{"formula": "La2CuTiO6", "sg": "I-4m2", "xc": "hybrid DFT (HSE06)", "volume [Å³/atom]": 13.1}
{"formula": "copper oxyselenite", "sg": "Cc", "xc": "r2SCAN+U", "highest magnetic moment on any atom [Bohr magnetons]": 0.68, "magnetization [T]": 0.00, "FM stabilisation energy against the most favourable competing order [meV per magnetic atom]": -11, "measured": "Cu2O(SeO3) (cubic chiral, P213): ordered moment = 0.92 μB (for Cu, 20 K, neutron powder diffraction); Cu2O(SeO3) (P213): saturation moment per atom = 0.1429 μB (single crystal, 2 K, SQUID magnetometry)"}
{"formula": "Sr2VO4F", "sg": "P21/c", "xc": "r2SCAN+rVV10", "ΔEf [eV/atom]": -3.37}
{"formula": "Ru4C", "sg": "P-3m1", "xc": "DFT (r2SCAN)", "ΔEf [eV/atom]": 0.17}